Simulation summary

When Cs3NaGa4Te6 (C2/m) is calculated with r2SCANh, the energy of formation is -0.86 eV per atom.
We ran r2SCAN+rVV10 on monoclinic BiNbO3 (P21) and found that its energy of formation is -2.26 eV per atom.
We ran r2SCAN on orthorhombic CaIrAl2 (Cmcm) and found that its energy of formation is -0.77 eV per atom.
When tetragonal PbZr2O2 (I4/mmm) is calculated with PBEsol, the energy of formation is -2.15 eV per atom.
We ran r2SCAN on orthorhombic TiNiGe (Pnma) (no spin) and found that its energy of formation is -0.70 eV per atom.
We ran r2SCAN+rVV10 on rhombohedral MgCN2 (R-3m) and found that its energy of formation is -0.79 eV per atom. In experiments on it, the formation enthalpy is -61 kcal/mol (298 K).
We ran r2SCAN+rVV10 on monoclinic SbAsTe3 (C2/m) and found that its energy of formation is -0.05 eV per atom.
When orthorhombic Lu2RuB6 (Pbam) is calculated with r2SCAN, the energy of formation is -0.80 eV per atom.
We ran r2SCAN on rhombohedral Mo3N2 (R-3m) and found that its energy of formation is -0.42 eV per atom.
We ran r2SCAN on orthorhombic Os3ReO8 (Immm) and found that its energy of formation is -1.15 eV per atom.
We ran r2SCAN+rVV10 on CuTe (P-3m1) (no spin) and found that its energy of formation is -0.06 eV per atom. In experiments on CuTe (Pmmn), the formation enthalpy is -23.5 kJ/mol (give or take 0.016, at 298 K, from the electromotive force of cells).
We ran r2SCAN+rVV10 on triclinic CuWNO6 (P-1) and found that its energy of formation is -1.26 eV per atom.
When tetragonal Au2TaTe4 (I-42m) is calculated with r2SCAN+rVV10, the energy of formation is -0.15 eV per atom.
When monoclinic NaReSiO6 (P21/c) is calculated with r2SCAN, the energy of formation is -2.29 eV per atom.
We ran r2SCAN on orthorhombic HfMoMn (Imma) and found that its energy of formation is -0.14 eV per atom.
When triclinic Zn3InGaN4 (P1) is calculated with r2SCAN, the energy of formation is -0.16 eV per atom.
We ran r2SCAN on trigonal InTaF3 (P-3) and found that its energy of formation is -2.41 eV per atom.
When tetragonal Ir2SiO6 (P-421m) is calculated with r2SCAN, the energy of formation is -1.55 eV per atom.
When monoclinic Sr3LaWN5 (P21/c) is calculated with r2SCAN, the energy of formation is -1.21 eV per atom.
When orthorhombic Mo6Fe5BeB6 (Pmn21) is calculated with r2SCAN, the energy of formation is -0.34 eV per atom.
We ran r2SCAN on trigonal TlPd2TiO5 (P3m1) and found that its energy of formation is -1.48 eV per atom.
When monoclinic BaTi2Se5 (Cm) is calculated with r2SCAN, the energy of formation is -1.55 eV per atom.
When SrCu2F6 (P21/c) is calculated with r2SCAN+rVV10, the energy of formation is -2.66 eV per atom.
We ran r2SCAN+rVV10 on tetragonal Zn2Sc2S5 (I4/mmm) and found that its energy of formation is -1.42 eV per atom.
We ran r2SCAN on trigonal NiGe6 (P-3m1) and found that its energy of formation is -0.03 eV per atom.
When hexagonal LaBiO2 (P63/mmc) (no spin) is calculated with r2SCAN+rVV10, the energy of formation is -2.48 eV per atom.
We ran r2SCAN on triclinic Sr3BiO5 (P1) and found that its energy of formation is -2.43 eV per atom.
We ran r2SCAN+rVV10 on Ni2TeS (R3m) and found that its energy of formation is -0.30 eV per atom.
We ran r2SCAN+rVV10 on Sc3InSe4 (Pm) and found that its energy of formation is -1.71 eV per atom.
We ran r2SCAN+U on triclinic LaNi2NO5 (P-1) and found that its energy of formation is -1.67 eV per atom.
When cubic SrCu3O4 (Pm-3n) is calculated with r2SCAN+U, the energy of formation is -1.33 eV per atom.
We ran HSE06 on Cs6MgGe6Si2 (Pbca) and found that its energy of formation is -0.18 eV per atom.